Simulation summary

FeF3 [Cmcm] / r²SCAN+U / volume 13.5 Å³/atom; vs expt.: FeF3 (R-3c): volume 12.98 Å³/atom (diffraction)
NdPbSb2 [Pmmn, orthorhombic], nonmagnetic calculation / r²SCAN+rVV10 / volume 30.9 Å³/atom
Ba4S3Cl2 [R-3m, rhombohedral], gap: HSE06 / the Bethe-Salpeter equation (on r²SCAN's bands) / binding energy of the lowest singlet exciton by the Bethe-Salpeter equation 0.575 eV / height of the first bright exciton above the lowest singlet 0.000 meV / total oscillator strength of the first bright exciton 0.10 per nm³ / best-polarised oscillator strength of the first bright exciton 0.2 per nm³ / height of the lowest singlet exciton above the lowest triplet 96.2 meV
Rb2CuSb [Cmcm] / DFT-r2SCAN / energy of formation -0.39 eV/atom
Lu5Os3Ir8B2 [P3m1] / DFT-r2SCAN (remark: the magnetic order is undecided) / net moment 0.00 μB/atom
Ti2O3F [Amm2, orthorhombic] / DFT-r2SCAN / lead of parallel spins over the best other order 16 meV per magnetic atom
TaCrGe [P-62m, hexagonal], nonmagnetic calculation / DFT-r2SCAN / volume 14.4 Å³/atom
KCaRu4As4 [P4/mmm, tetragonal] / DFT-r2SCAN / net moment 0.00 μB/atom
Gd2MgAu3 [P-3m1, trigonal] / DFT-PBE / density 11.41 g/cm³ / energy above competing phases 17 meV/atom / cohesive energy 3.78 eV/atom / states at Fermi level 0.64 per eV per atom
Zr3Nb11C4 [P4mm] / DFT-r2SCAN / density 7.84 g/cm³ / energy above competing phases 50 meV/atom / cohesive energy 6.96 eV/atom / states at Fermi level 0.83 per eV per atom
Na2ScInBr6 [C2/m, monoclinic] / r²SCAN+rVV10 / energy of formation -1.61 eV/atom
Ca2PO3N [Pnma, orthorhombic] / DFT-r2SCAN / volume 12.3 Å³/atom
Pb2Cu5O8 [Imm2] / DFT-r2SCAN / largest atomic moment 0.58 μB / magnetisation 0.06 T
Ca3Be4(N3)2N4 [P4, tetragonal] / DFT-PBE / energy of formation -0.63 eV/atom
KFe2S4 [I4/m, tetragonal] / DFT-r2SCAN / largest atomic moment 2.86 μB / magnetisation 0.00 T / size of the spin polarisation at Fermi level 0.0 % / lead of parallel spins over the best other order -298 meV per magnetic atom
Sc2RuTe2 [I-42d, tetragonal] / DFT-r2SCAN / net moment 0.00 μB/atom